DFT results

Q: What does PET-OMAD-S+D3(BJ) (machine-learned potential) give for β-copper monochloride (ε_[1-100] = +1.6%, uniaxial) (remark: without LO-TO splitting)?
A: The highest optical phonon frequency at Γ is 292 cm^-1.
When unstrained CuCl (F-43m) is measured, the highest zone-centre phonon is 166 cm⁻¹ (4.2 K, inelastic neutron scattering).

Q: What does PBEsol give for cubic perovskite caesium cadmium fluoride (remark: without LO-TO splitting)?
A: The highest optical phonon frequency at Γ is 375 cm^-1.